SevenNet-l3i5 (machine-learned potential) run on rhombohedral Al4C3, +3.6% biaxial strain in the (11-20) plane finished: volume per atom = 12.3 Å3/atom [experiment: unstrained Al4C3 (R-3m): volume 11.42 Å³/atom (diffraction)]
PBE run on CO2 (P6422) finished: volume per atom = 8.2 Å3/atom [experiment: CO2 (Pa-3): volume 14.82 Å³/atom (150 K, diffraction)]
MACE-MPA-0 (machine-learned potential) run on BaNi2AsP (I4mm, no. 107) finished: volume per atom = 19.3 Å3/atom
PBE+D3(BJ) run on Ga4N3P (P-6m2) finished: volume per atom = 17.6 Å3/atom